Simulation summary

Crystal  Space group  Functional  Result  expt.
Sb<sub>8</sub>Se<sub>3</sub>S<sub>9</sub>  P-1  HSE06+D3  theoretical least direct gap 1.63 eV; theoretical band gap with spin-orbit coupling 1.53 eV; density 5.28 g/cm³; energy above competing phases 3 meV/atom  -
CuGa<sub>2</sub>AsTe<sub>2</sub>  I-4m2  DFT-HSE06  theoretical least direct gap 0.93 eV; theoretical band gap with spin-orbit coupling 0.74 eV  -
Sr<sub>2</sub>Ga<sub>2</sub>Se<sub>5</sub>  Pna2<sub>1</sub>  DFT-r2SCAN  theoretical least direct gap 2.33 eV; theoretical band gap with spin-orbit coupling 2.27 eV  -
Ca3GeO  Pnma  DFT-HSE06  theoretical least direct gap 0.65 eV; density 3.30 g/cm³; energy above competing phases -14 meV/atom  Ca3GeO (Imma): band gap = 0.8 eV (powder, diffuse reflectance)
Mg3Hg2Be5F20  I41/amd  DFT-HSE06  theoretical least direct gap 6.80 eV  -
Ba<sub>2</sub>CaHfH<sub>2</sub>O<sub>4</sub>  P4/mbm  DFT-r2SCAN  theoretical least direct gap 3.56 eV  -
RuC2O2I2  C2/c  DFT-HSE06  theoretical least direct gap 3.24 eV; theoretical band gap with spin-orbit coupling 3.07 eV  -
K2CuSb  Cmcm  DFT-HSE06  theoretical least direct gap 1.98 eV; theoretical band gap with spin-orbit coupling 1.74 eV; density 3.30 g/cm³; energy above competing phases -34 meV/atom  -
CaBiNiTaO<sub>6</sub>  Pc  DFT-HSE06  theoretical least direct gap 4.38 eV; density 8.03 g/cm³; energy above competing phases 40 meV/atom  -
AlIrCl<sub>6</sub>  P2/c  DFT-HSE06  theoretical least direct gap 3.79 eV; theoretical band gap with spin-orbit coupling 3.62 eV  -
HgBrCl  Pnma  DFT-HSE06  theoretical least direct gap 3.59 eV; theoretical band gap with spin-orbit coupling 3.44 eV  -
W<sub>7</sub>Sb<sub>8</sub>S<sub>14</sub>  P3  DFT-HSE06  theoretical least direct gap 1.21 eV; theoretical band gap with spin-orbit coupling 0.89 eV  -
Tl<sub>6</sub>Si<sub>2</sub>O<sub>7</sub>  P-3  DFT-HSE06  theoretical least direct gap 2.20 eV; theoretical band gap with spin-orbit coupling 2.08 eV  -
AlSi<sub>2</sub>C<sub>2</sub>N  P6<sub>3</sub>mc  DFT-HSE06  theoretical least direct gap 5.37 eV  -
MgCd<sub>4</sub>S<sub>5</sub>  I-4  DFT-HSE06  theoretical least direct gap 2.59 eV  -
AlBF<sub>6</sub>  Fm-3m  DFT-HSE06  theoretical least direct gap 9.78 eV  -